## thallium indium disulfide-III in P6_3/mmc, hexagonal
PET-OMat-S (machine-learned potential) results
cell volume per atom: 24.8 Å³/atom
measured: volume 23.63 Å³/atom (diffraction)

## N2NbZr in P-6m2, hexagonal
WC results
cell volume per atom: 11.1 Å³/atom

## AuCu3-type ScIn3 in Pm-3m
DFT-r2SCAN results
cell volume per atom: 22.7 Å³/atom
measured: volume 22.18 Å³/atom (diffraction)

## alpha-lanthanum dicarbide, +2.4% biaxial strain parallel to (001)
DFT-PBEsol results
cell volume per atom: 17.2 Å³/atom
measured: unstrained LaC2 (I4/mmm): volume 16.95 Å³/atom (diffraction)

## N4Ti3Zr in Cmmm, orthorhombic
DFT-r2SCAN results
cell volume per atom: 10.2 Å³/atom

## LuRh3B in Pm-3m
DFT-PBEsol results
cell volume per atom: 14.0 Å³/atom
measured: volume 14.16 Å³/atom (diffraction)

## AlInN2 in R3m, rhombohedral, -1.6% biaxial strain parallel to (0001)
DFT-r2SCAN results
cell volume per atom: 12.6 Å³/atom

## AlInP2 in P-4m2, tetragonal
DFT-PBEsol results
cell volume per atom: 22.7 Å³/atom

## ScP2 in P6/mmm
SCAN results
cell volume per atom: 16.8 Å³/atom

## Au in Im-3m
PW91 results
cell volume per atom: 17.9 Å³/atom
measured: Au (Fm-3m): volume 16.96 Å³/atom (diffraction)

## antifluorite sodium selenide
PBE+D3 results
cell volume per atom: 25.5 Å³/atom
measured: volume 26.31 Å³/atom (diffraction)

## c-boron nitride, -1.5% biaxial strain parallel to (001)
revTPSS results
cell volume per atom: 5.8 Å³/atom
measured: unstrained BN (F-43m): volume 5.91 Å³/atom (diffraction)

## Cu2O in Pn-3m, -0.5% biaxial strain in the (001) plane
WC results
cell volume per atom: 12.8 Å³/atom
measured: unstrained Cu2O (Pn-3m): volume 12.97 Å³/atom (diffraction)

## NaCl-type sodium bromide, +2% strain applied along the [001] axis
MACE-MPA-0 (machine-learned potential) results
cell volume per atom: 27.9 Å³/atom
measured: unstrained NaBr (Fm-3m): volume 26.64 Å³/atom (diffraction)

## sodium chloride (NaCl), pressure: 6 GPa
DFT-PBEsol results
cell volume per atom: 18.7 Å³/atom
measured: NaCl (Fm-3m) at ambient pressure: volume 22.42 Å³/atom (295 K, diffraction)

## tantalum diantimonide (TaSb2) in I4/mcm, tetragonal
DFT-r2SCAN results
cell volume per atom: 22.1 Å³/atom

## Hf2InC MAX phase in P63/mmc
MACE-MPA-0 (machine-learned potential) results
cell volume per atom: 17.7 Å³/atom

## B2 ruthenium aluminide in Pm-3m, cubic, -1.5% biaxial strain parallel to (111)
PET-OMat-S (machine-learned potential) results
cell volume per atom: 13.3 Å³/atom
measured: unstrained RuAl (Pm-3m): volume 13.39 Å³/atom (diffraction)

## 1T-palladium ditelluride, -0.8% biaxial strain parallel to (0001)
SevenNet-0 (machine-learned potential) results
cell volume per atom: 25.5 Å³/atom
measured: unstrained PdTe2 (P-3m1): volume 23.90 Å³/atom (113 K, diffraction)

## α-molybdenum diboride in P6/mmm, hexagonal, pressure: 20 GPa
PET-OMAD-S (machine-learned potential) results
cell volume per atom: 8.1 Å³/atom
measured: MoB2 (P6/mmm) at ambient pressure: volume 8.36 Å³/atom (diffraction)

## chromium (Cr) in Im-3m, cubic
DFT-PBE results
cell volume per atom: 11.5 Å³/atom
measured: volume 11.99 Å³/atom (diffraction)

## niobium (Nb), +0.75% biaxial strain parallel to (001)
DFT-PBEsol results
cell volume per atom: 17.7 Å³/atom
measured: unstrained Nb (Im-3m): volume 17.98 Å³/atom (diffraction)

## B2 nickel monoaluminide
EAM (force field) results
cell volume per atom: 13.3 Å³/atom
measured: volume 11.96 Å³/atom (diffraction)

## Pd2Si2Y in I4/mmm, tetragonal
PBEsol+SOC results
cell volume per atom: 16.6 Å³/atom